Sc5O2 (space group C2/m, No. 12) by r2SCAN+rVV10 -> calculated band gap Eg 0.00 eV
CdNi2Ba (space group Pmma, No. 51) by DFT-r2SCAN -> calculated band gap Eg 0.00 eV
CdCu2GeTe2Se2 (space group C2, No. 5) by DFT-HSE06 -> calculated band gap Eg 0.81 eV
In8CuY7Te16 (space group Cm, No. 8) by HSEsol -> calculated band gap Eg 0.00 eV
Ga3LaSrO7 (space group Cmm2, No. 35) by DD-r2SCANH with spin-orbit coupling -> calculated band gap Eg 6.48 eV
ScFePd6 (space group P4/mmm) by DFT-r2SCAN -> calculated band gap Eg 0.00 eV
Zn3TeS2 (space group I-4m2, No. 119) by DFT-HSE06 -> calculated band gap Eg 2.23 eV
La3ScO6 (space group Ia-3) by DFT-HSE06 -> calculated band gap Eg 3.93 eV
Ag16Hg8Sn7WSe8S24 (space group Cm) by DFT-HSE06 -> calculated band gap Eg 0.00 eV
chalcopyrite silver aluminum sulfide (space group I-42d, No. 122) by DFT-HSE06 -> calculated band gap Eg 3.14 eV [lab value: band gap = 3.19 eV (the energy of the direct band-edge exciton, at 300 K, by thermoreflectance spectroscopy, on a single crystal)]
Ti26Zr27C54Se (space group P-1, No. 2), NM calculation by DFT-r2SCAN -> calculated band gap Eg 0.00 eV
VTa7Y8Sr16O48 (space group I4/m, No. 87) by DFT-HSE06 -> calculated band gap Eg 3.60 eV
Sr2MgP2O8 (space group P2_1/c, No. 14) by DFT-HSE06 -> calculated band gap Eg 6.69 eV
LiAgV2O4F4 (space group P2/c) by HSE06+D3 -> calculated band gap Eg 3.48 eV
Sn2BeMgP4 (space group I-4, No. 82) by DD-r2SCANH with spin-orbit coupling -> calculated band gap Eg 1.97 eV
Au2GaBS4 (space group I-4) by DFT-HSE06 -> calculated band gap Eg 1.58 eV
SbTeSe3 (space group P2_1/m, No. 11) by DFT-HSE06 -> calculated band gap Eg 0.00 eV
HgAg2SiSe3S (space group P1, No. 1) by DFT-HSE06 -> calculated band gap Eg 1.69 eV
WTe3O12 (space group R-3c) by DFT-HSE06 -> calculated band gap Eg 3.78 eV
RhPb7Li8K8F48 (space group C2, No. 5) by PBE0 -> calculated band gap Eg 3.31 eV
ternary skutterudite Rh2Ge3Se3 (space group R-3) by r2SCAN+rVV10 -> calculated band gap Eg 0.65 eV
Cu2FeSn3S8 (space group R-3m) by r2SCAN+rVV10 -> calculated band gap Eg 0.83 eV
NbCa7Si2N9 (space group P-1, No. 2) by DFT-HSE06 -> calculated band gap Eg 2.24 eV
ordered HfGe0.5Si1.5 (space group C222_1, No. 20) by DFT-r2SCAN -> calculated band gap Eg 0.00 eV